DFT results

crystal; symmetry; theory; remark; result; experiment
Bi1 N4 Pb1 U4; P4/mmm, #123; r²SCAN+rVV10; -; "maximum local moment m_max 1.41 μ_B; magnetization 0.37 T; magnitude of the spin polarisation P at the Fermi energy 84 %; E(lowest non-FM order) − E(FM) 24 meV per magnetic atom"; -
Cr1 H3 O3; P31m, #157; GGA-PBE; -; "maximum local moment m_max 2.43 μ_B; magnetization 0.60 T; E(lowest non-FM order) − E(FM) 0.0 meV per magnetic atom"; -
F2 Fe1 H1 O1; I41/amd, #141; r²SCAN+U; -; "maximum local moment m_max 4.07 μ_B; magnetization 0.00 T; E(lowest non-FM order) − E(FM) -95 meV per magnetic atom"; -
F5 Mn1 Rb2; P4/mmm, #123; HSE06; -; "maximum local moment m_max 3.28 μ_B; magnetization 0.00 T; E(lowest non-FM order) − E(FM) -37 meV per magnetic atom"; ordered moment = 3.3 μB (for Mn, give or take 0.1, by neutron diffraction, on a powder)
Co1 K2 Mn1 O4; I-4, #82; r²SCAN; -; "maximum local moment m_max 2.82 μ_B; magnetization 0.00 T; magnitude of the spin polarisation P at the Fermi energy 100 %"; -
BFO; P213, #198; r²SCAN+U; -; "maximum local moment m_max 3.94 μ_B; magnetization 0.00 T; E(lowest non-FM order) − E(FM) -134 meV per magnetic atom"; "BiFeO3 (R3c): saturation magnetisation = 0.03213 T (298 K, weak ferromagnetism of thin film, fields up to 10 kOe, VSM); BiFeO3 (rhombohedrally distorted perovskite, R3c): ordered moment = 4.11 μB (single crystal, for Fe)"
Cr3 K1 O8 Si1; Cm, #8; r²SCAN; the magnetic order is undecided; "maximum local moment m_max 1.99 μ_B; magnetization 0.61 T; E(lowest non-FM order) − E(FM) 1 meV per magnetic atom"; -
C14 W2Co3Si; -; r²SCAN; the magnetic order is undecided; "maximum local moment m_max 0.22 μ_B; magnetization 0.12 T; magnitude of the spin polarisation P at the Fermi energy 19 %; E(lowest non-FM order) − E(FM) 2 meV per magnetic atom"; -
Be1 Mn1 Y1; P63/mmc, #194; r²SCAN; -; "maximum local moment m_max 3.91 μ_B; magnetization 0.78 T; magnitude of the spin polarisation P at the Fermi energy 31 %; E(lowest non-FM order) − E(FM) 79 meV per magnetic atom"; -
Al1 V3 Zr2; P63/mmc, #194; r²SCAN; -; "maximum local moment m_max 1.46 μ_B; magnetization 0.10 T; magnitude of the spin polarisation P at the Fermi energy 7 %; E(lowest non-FM order) − E(FM) -9 meV per magnetic atom"; -
Co1 O6 Sn1 Sr2; R-3, #148; r²SCAN+rVV10; -; "maximum local moment m_max 0.86 μ_B; magnetization 0.00 T; E(lowest non-FM order) − E(FM) -4.4 meV per magnetic atom"; -
MgMn5Te8; P-3m1; HSE06; -; "maximum local moment m_max 4.57 μ_B; magnetization 0.15 T; E(lowest non-FM order) − E(FM) -78 meV per magnetic atom"; -
SrFeO3; C2/m; r²SCAN+U; -; "maximum local moment m_max 3.74 μ_B; magnetization 0.00 T; E(lowest non-FM order) − E(FM) -23 meV per magnetic atom"; "SrFeO3 (Pm-3m): saturation moment per atom = 0.7 μB (in a saturating field, 4 K, pulsed-field magnetization along [111]); SrFeO3 (cubic perovskite, Pm-3m): ordered moment = 2.7 μB (for Fe, spiral order, near-stoichiometric oxygen)"
Fe1 H1 Mn1 O4; Pc, #7; r²SCAN+U; -; "maximum local moment m_max 3.92 μ_B; magnetization 0.00 T; E(lowest non-FM order) − E(FM) -59.7 meV per magnetic atom"; -
Li1 Mg4 Ni3 O8; P4/mmm, #123; r²SCAN; -; "maximum local moment m_max 1.56 μ_B; magnetization 0.00 T; magnitude of the spin polarisation P at the Fermi energy 0.0 %; E(lowest non-FM order) − E(FM) -73 meV per magnetic atom"; -
MnNiRhSn; F-43m; r²SCAN; -; "maximum local moment m_max 3.96 μ_B; magnetization 0.99 T; magnitude of the spin polarisation P at the Fermi energy 55 %; E(lowest non-FM order) − E(FM) 38 meV per magnetic atom"; MnNiRhSn (L2_1 Heusler, Fm-3m): saturation moment per atom = 1.01 μB
Al1 Na1 Ni3 O5; P2/m, #10; r²SCAN; -; "maximum local moment m_max 1.61 μ_B; magnetization 0.00 T; E(lowest non-FM order) − E(FM) -112 meV per magnetic atom"; -
KLiMnTe2; I-4m2; r²SCAN+rVV10; -; "maximum local moment m_max 4.29 μ_B; magnetization 0.00 T; E(lowest non-FM order) − E(FM) -91 meV per magnetic atom"; -
Ca2 La1 Mg1; P4/mmm, #123; r²SCAN; -; "maximum local moment m_max 0.12 μ_B; magnetization 0.04 T; magnitude of the spin polarisation P at the Fermi energy 3 %; E(lowest non-FM order) − E(FM) 13 meV per magnetic atom"; -
Mg1 O4 Si1 V1; Cmcm, #63; r²SCAN+U; -; "maximum local moment m_max 2.26 μ_B; magnetization 0.00 T; E(lowest non-FM order) − E(FM) -81 meV per magnetic atom"; -
Bi3 La5; P63/mcm, #193; r²SCAN; -; "maximum local moment m_max 0.31 μ_B; magnetization 0.07 T; magnitude of the spin polarisation P at the Fermi energy 19 %; E(lowest non-FM order) − E(FM) 1 meV per magnetic atom"; -
Pb2Mn7O9; Amm2; r²SCAN+U; the magnetic order is undecided; "maximum local moment m_max 4.00 μ_B; magnetization 0.21 T; E(lowest non-FM order) − E(FM) -159 meV per magnetic atom"; -
Ag1 F3 Na1; Pnma, #62; r²SCAN; -; "maximum local moment m_max 0.52 μ_B; magnetization 0.00 T; E(lowest non-FM order) − E(FM) -41 meV per magnetic atom"; -
Fe1 Sc2 Zn1; P4/mmm, #123; r²SCAN; -; "maximum local moment m_max 2.50 μ_B; magnetization 0.20 T; magnitude of the spin polarisation P at the Fermi energy 25 %; E(lowest non-FM order) − E(FM) 15 meV per magnetic atom"; -